Simulation summary

When a (110)-oriented tetragonal Mn1 Ni1 Zn2 surface (P4/mmm, No. 123) (3.7 Å film) is calculated with LDA, the electronic density of states near the Fermi level (within about 0.2 eV) is 0.720 states/eV per atom, the spin polarisation of the electronic states near the Fermi level is -36.83 % and the highest spin moment of any atom is 3.001 μ_B.

We ran PBE on Fe2CoPd (P4/mmm) and found that its magnetization M is 1.9 μB per atom.

When a (010)-oriented orthorhombic Ca1 Sn1 surface (Cmcm, No. 63) (16.9 Å film) is calculated with PET-OMat-S (machine-learned potential), the surface energy γ is 0.4 J/m^2.

When a (001)-oriented monoclinic Ir1 Si2 Ti1 surface (P21/m, No. 11) (6.0 Å film) is calculated with PET-OMat-S (machine-learned potential), the surface energy γ is 1.8 J/m^2.

When neutral fluorine at an interstitial site (F(i)) in cubic Ge1 Hf3 O8 (P-43m, No. 215) (24-atom cell) is calculated with LDA (remark: doubtful: the moment doesn't fit the electron count, so bands are partly filled on this k-mesh), the net spin magnetisation per cell is 0.824 μ_B and the highest spin moment of any atom is 0.057 μ_B.

When a neutral selenium vacancy (Vac(Se)) in monoclinic O4 Se1 V1 (P21/c, No. 14) (48-atom cell) is calculated with optB88-vdW, the theoretical largest gap near EF is 1.185 eV and the theoretical E_gap (HOMO-LUMO) is 0.035 eV.

When monoclinic Bi1 Na1 O6 Zr2 (C2/m, No. 12) is calculated with HSE06, the theoretical E_gap is 4.4 eV.

We ran LDA on a (0001) film of Au2Ag (about 14 Å thick ({111} on the underlying cubic axes), with Li for the outermost Au) and found that its work function φ is 3.1 eV.

When trigonal Al1 As1 Ga1 P1 (P3m1, No. 156) is calculated with LDA (remark: doubtful: it includes the strain energy of another functional's geometry), the E_f is -0.4 eV atom⁻¹.

We ran LDA on a (001)-oriented B20 cobalt monosilicide surface (13.2 Å film) and found that its work function φ is 4.8 eV. As measured, CoSi (P213) has a work function of 4.87 eV (polycrystal).

When a sheet of ZrSn2PtSe8 (P2/m) (1 layer) is calculated with LDA, the theoretical direct gap Eg,dir is 0.371 eV.

When a neutral Se vacancy (site 4 of 5) in HfTi4Se10 (P-3m1) (45-atom cell) is calculated with optB88-vdW, the electronic density of states near the Fermi level (within about 0.4 eV) is 0.369 states/eV per atom.

When tetragonal B2 Ga2 In1 P5 (I-4m2, No. 119) is calculated with PBEsol, the E_f is -0.1 eV atom⁻¹.

When a (0001)-oriented beta-trisilicon tetranitride surface (P63/m, No. 176) (4.4 Å film) is calculated with HSE06@PBE, the electron affinity (EA) is 4.1 eV. In the lab, Si3N4 (amorphous) shows an electron affinity of 2 eV.

When a (110)-oriented sphalerite-type cadmium(II) telluride surface (18.4 Å film) is calculated with PBE, the VBM depth below vacuum is 5.2 eV. Experimentally, it has an ionisation energy of 5.78 eV ((110) face).

When a neutral aluminum antisite on the indium site (AlIn) (site 2 of 2) in rhombohedral Al1 Ga1 In2 O6 (R3, No. 146) (40-atom cell) is calculated with HSE06@PBE, the theoretical largest gap near EF is 3.552 eV and the theoretical E_gap (HOMO-LUMO) is 3.552 eV.

When the (10-10) surface of CoNi2Si6 (P-3m1) (9.9 Å film) is calculated with PBE, the surface energy γ is 1.5 J/m^2.

When a (010)-oriented orthorhombic Be1 S2 Se1 Zn2 surface (Imm2, No. 44) (16.7 Å film) is calculated with r²SCAN, the electron affinity (EA) is 2.9 eV.

We ran LDA on a neutral oxygen vacancy (VO) in α-cristobalite silicon(IV) oxide (24-atom cell) and found that its theoretical largest gap near EF is 5.495 eV and its theoretical E_gap (HOMO-LUMO) is 5.495 eV. In the lab, undoped SiO2 (quartz, P3121) shows a band gap of 9.0 eV (approximate).

When a (111)-oriented L12 NbIr3 surface (6.8 Å film) is calculated with PW91, the work function φ is 4.8 eV.

When a (100)-oriented slab of Al1 In2 N3 (about 10 Å thick (on the ordered crystal's own axes)) is calculated with HSE06@PBE, the theoretical E_gap is 1.8 eV.

When a (001)-oriented rock salt NaCl surface (Fm-3m, No. 225) (5.6 Å film) is calculated with LDA (remark: doubtful: it includes the strain energy of another functional's geometry), the surface energy γ is 0.2 J/m^2. In the lab, it shows a surface energy of 0.3 J/m² ((001) face, extrapolated to 0 K, cleavage or contact angle).

We ran PBE on tetragonal dicobalt boride (I4/mcm, No. 140) and found that its a-axis lattice constant is 4.960 Å and its cell parameter along the c axis is 4.266 Å. In experiments on Co2B (I4/mcm), a = 5.016, c = 4.221 Å (C16 type).

We ran LDA on δ-molybdenum mononitride (P63mc, No. 186) and found that its electronic density of states near the Fermi level (within about 0.4 eV) is 0.400 states/eV per atom.